Calculated properties

With r²SCAN, we obtain for HfZr2Bi3 (Cmcm) an average volume per atom of 25 Å³/atom.
With r2SCAN+U, we obtain for SnVO₄ (tin vanadium oxide) (I4₁md) (remark: without LO-TO splitting) an ω_max(Γ) of 796 1/cm.
Calculations on Fe₁₃Si₃ (iron silicide) (Pm3̄m) with r²SCAN yield a bulk modulus K of 178 GPa.
Calculations on RaNi₂F₆ (radium nickel fluoride) (P3̄1m) with r2SCAN+U yield an average volume per atom of 16 Å³/atom.
With r²SCAN, we obtain for the (104) facet of intermetallic Sc₄Pd₃Cu (P4/mmm) a work function Φ of 3.6 eV.
With r²SCAN, we obtain for the (132) facet of K₄TeO₅ (I4) (remark: may be polar) a surface energy γ of 0.5 J/m^2.
Calculations on Nb₂VC₂ (niobium vanadium carbide) (C2/c) with r²SCAN yield a calculated density of 7.04 g/cm³, a signed distance to the hull of all other phases (positive above) of 59 meV per atom, an atomisation energy per atom of 7.14 eV/atom and a density of states at the Fermi energy of 0.52 per eV per atom.
With r²SCAN, we obtain for the (001) facet of Ti₄N₅ (titanium nitride) (I4/m) a work function Φ of 3.9 eV.
With Ziman's formula (on r2SCAN's electron-phonon coupling, with PBEsol's spin-orbit correction), we obtain for LaIrGe₃ (lanthanum iridium germanide) (I4mm) a (1/ρ)(dρ/dT) of the phonon-limited resistivity at 300 K in r2SCAN with any SOC correction of 0.358 % per K.
With r2SCAN+rVV10, we obtain for YGaTe₂ (yttrium gallium telluride) (R3̄m) a bulk modulus K of 35 GPa.
With r2SCAN+D4, we obtain for Bi₂Sb₂Se₃ (R3̄m) a heat of formation of -0.3 eV/atom.
With r²SCAN, we obtain for Lu₃P₂Se (P3̄m1) a shear modulus of 67 GPa and a Young's modulus E of 162 GPa.
With r²SCAN, we obtain for intermetallic Ho₃Tl₄ (R3̄) a superconducting gap variation over the Fermi surface (r2SCAN) of 22 %, a r2SCAN superconducting coherence length in the clean limit of 94 nm, a London magnetic penetration depth of the defect-free crystal from r2SCAN of 87 nm, an electron–phonon coupling constant times mean square phonon energy of 49.2 meV² and a logarithmic average phonon frequency ω_log in r2SCAN of 5.6 meV.
Calculations on intermetallic Sr₃Ni₄Zn₄ (I4̄3m) with r²SCAN yield a heat of formation of -0.2 eV/atom.
Calculations on CBTSe (BaCu₂SnSe₄) (Ama2) with an optimally tuned hybrid with spin-orbit coupling yield a calculated band-gap energy of 1.9 eV. When it is measured, the band gap is 1.72 eV (orthorhombic).
Calculations on MgNi₄O₈ (magnesium nickel oxide) (R3̄m) with r2SCAN+U, at 300 K with vibrations yield an atomic volume at 300 K with phonon contributions (r2SCAN+U) of 10.50 Å³/atom.
With r²SCAN, we obtain for TiNb3C4 (Cmmm) a ρ(300 K) for 8 nm × 8 nm wire (r2SCAN, SOC-corrected where applicable) of 27.2 micro-ohm cm, an electron transport relaxation time τtr at 300 K (Drude model, r2SCAN, incl. any SOC correction) of 5.3 fs, a phonon-limited resistivity at 77 K from the Ziman formula (r2SCAN, including any spin-orbit correction) of 2.20 micro-ohm cm, an intraband plasma energy at the r2SCAN level of 6.46 eV, a (1/ρ)(dρ/dT) of the phonon-limited resistivity at 300 K in r2SCAN with any SOC correction of 0.430 % per K and a r2SCAN electrical resistivity anisotropy ratio (max/min, including any SOC correction) of 1.01.
With r²SCAN, we obtain for the (010) facet of Mn₃Co₄Ge₆ (manganese cobalt germanide) (Cmm2) a surface energy γ of 1.4 J/m^2.
Calculations on SrMgMn(PO₄)₂ (P1̄) with r2SCAN+U yield a calculated density of 3.77 g/cm³ and a signed distance to the hull of all other phases (positive above) of 15 meV per atom.
With r2SCAN+U with independent particles and r2SCAN+U's gap, at long wavelengths, we obtain for γ-iron orthosilicate (Fd3̄m) a zero-frequency birefringence at the independent-particle level of 0.019 and a static refractive index in the independent-particle approximation of 1.97. In the lab, Fe2SiO4 (fayalite, Pnma) shows a size of the birefringence of 0.052 and a refractive index of 1.88 (at 589 nm, mean of principal indices).
Calculations on scandium chromite (ScCrO₃) (Pnma) with r²SCAN yield a maximum local magnetic moment of 2.32 μB, a magnetisation μ0M of 0.00 T and a ferromagnetic stabilization energy relative to the lowest competing magnetic order of -22 meV per magnetic atom. When ScCrO3 (Pnma) is measured, the ordered moment is 2.7 μB (for Cr, 1.5 K, neutron powder diffraction).
Calculations on SrScIO₆ (P3̄1c) with r²SCAN yield a r2SCAN Boltzmann-transport lattice thermal conductivity κl along the best-conducting direction at 300 K of 6.25 W/mK.
Calculations on Cr₅Se₆S₂ (P3̄m1) with r²SCAN yield a maximum local magnetic moment of 2.80 μB, a magnetisation μ0M of 0.37 T, a Fermi-level spin polarization magnitude of 74 % and a ferromagnetic stabilization energy relative to the lowest competing magnetic order of -12 meV per magnetic atom.
With r²SCAN, we obtain for YNiSi3 (Cmmm) a net spin moment of 0.0 Bohr magnetons per atom.